First-principles data

As2S5 (C2/c), I substituting for S (site 2 of 3), 1 in 20 by HSE06+D3(BJ) -> calculated largest spacing between adjacent energy levels near the Fermi level 1.257 eV, calculated HOMO-LUMO gap 0.600 eV, total spin moment per cell 1 μB, maximum local spin moment 0.170 μB; vs experimental value: undoped As2S5 (amorphous): optical gap = 2.2 eV (optical absorption edge)
Mo₈Nb₃W(001) slab (No. 71), 9.5 Å film by HSE06 -> calculated bandgap energy 0.00 eV
Cs₂HfLi₂Se₄ (No. 21), neutral interstitial O atom (Oᵢ), 36-atom cell by TM -> calculated largest spacing between adjacent energy levels near the Fermi level 2.598 eV, calculated HOMO-LUMO gap 2.598 eV
Sc3C2 (R-3c), Ti substituting for Sc, 1 in 18 by r2SCAN -> lattice constant a 5.693 angstrom, lattice parameter c 16.06 angstrom, mean distance between the dopant and its 4 nearest neighbours 2.170 angstrom, per-atom volume change ΔV/V0 -1.346 %
LaPt(110) slab (No. 225), 16.8 Å film by rev-vdW-DF2 -> calculated bandgap energy 0.00 eV; vs experimental value: bulk LaPt (Cmcm): band gap = 0 eV (a metal, no gap)
Al₆NiZn₂ (No. 157) by r2SCAN -> density of electronic states g(E) within roughly 0.4 eV on either side of the Fermi level 0.284 states/eV per atom
NpAl2 (Fd-3m) by PBEsol -> density of electronic states g(E) within roughly 0.4 eV on either side of the Fermi level 1.915 states/eV per atom, spin polarisation in the vicinity of the Fermi level 69.17 %, maximum local spin moment 3.677 μB; vs experimental value: ordered moment = 1.5 μB (polycrystal, for Np, neutron diffraction)
Ba₄BiSe₂ (No. 141), neutral Se vacancy (VSe), 28-atom cell, from the pure elements by r²SCAN+SOC -> ΔEf 4.93 eV
Fe₅GaTi₄(110) slab (No. 123), 6.2 Å film by PBEsol -> total magnetic moment per atom 0.33 μ_B/atom
TiNi6Ge6 (P6/mmm), (10-11) surface, 3.8 Å film by MACE-MPA-0 (machine-learned potential) -> surface energy per unit area 1.25 J/m²
DyGeTi, slab model of the (001) surface, about 8 Å thick, with Lu for the outermost Dy by LDA (VWN) -> density of electronic states g(E) within roughly 0.2 eV on either side of the Fermi level 0.765 states/eV per atom
N₄NbTa₂Zr (No. 187) by r2SCAN -> density of electronic states g(E) within roughly 0.4 eV on either side of the Fermi level 0.243 states/eV per atom